Simulation summary

compound & symmetry & system & measured & theory & remark & result \\
\hline
AgInSe$_{3}$SnTe & #1 & - & - & HSE06 & - & enthalpy of formation -0.4 eV atom⁻¹ \\
KNa2TlCl4 & P2/m & - & - & PBEsol & - & average high-frequency dielectric constant 3.020; isotropically averaged refractive index n(λ → ∞) 1.738 \\
spinel MgV$_2$O$_4$ & Fd-3m & +2% (001) biaxial strain & - & MACE-MPA-0 (machine-learned potential) & not the ground state; without LO-TO splitting & top zone-centre optical mode 562 cm⁻¹ \\
CsKSeS & P3m1 & - & - & r²SCAN & doubtful: two programs disagree under PBEsol & hole effective mass m$_h$* harmonically averaged over directions 2.895 m₀ \\
Ca$_4$SiGeO$_8$ & F222 & - & - & rigid-ion Morse (force field) & - & Θ$_D$ (elastic) 480.1 K \\
LaAlSi & P-6m2 & - & LaAlSi (body-centered tetragonal, LaPtGe-type, I41md): highest zone-centre phonon 422 cm⁻¹ (single crystal, 300 K, polarized Raman spectroscopy) & r²SCAN & without LO-TO splitting & top zone-centre optical mode 420 cm⁻¹ \\
GaBr$_2$I & C2/m & at 2 GPa & - & HSE06+BSE & - & E$_B$ of the lowest-lying direct exciton 0.964 eV; lowest bright exciton energy 2.951 eV; RI at 589 nm (incl. excitons) 2.247 \\
Sn$_3$Ge$_8$Si & P3m1 & under +4.5% shear between [11-20] and [0001] & - & GFN1-xTB (tight binding) & - & lowest zone-center optical phonon frequency (negative if imaginary) 24.43 cm⁻¹ \\
TiCd$_2$Sn & P4/mmm & - & - & PBEsol & - & mean ρ$_0$ × λ over crystal directions 16.50 10⁻¹⁶ Ω m²; basal-plane resistivity scaling figure of merit (ρ$_{0λ}$) 15.63 10⁻¹⁶ Ω m²; ρ$_{0λ}$ along c 18.55 10⁻¹⁶ Ω m²; Hill-averaged Poisson ratio 0.302; longitudinal wave velocity of the polycrystalline aggregate 4.160 km s⁻¹; shear sound speed (polycrystalline) 2.215 km s⁻¹ \\
IrPt & P4/nmm & - & Ir0.5Pt0.5 (fcc solid solution, Fm-3m): bulk modulus 321 GPa (300 K, synchrotron XRD in diamond anvil cell) & PBEsol & - & K$_0$ 330 GPa \\
Co2PdSn4 & R-3m & - & - & AM05 & - & calculated VBM–CBM gap 0.0 eV \\
Ga$_2$ScAsS$_3$ & Cm & - & - & SevenNet-0 (machine-learned potential) & - & atomic volume 25 Å³/atom \\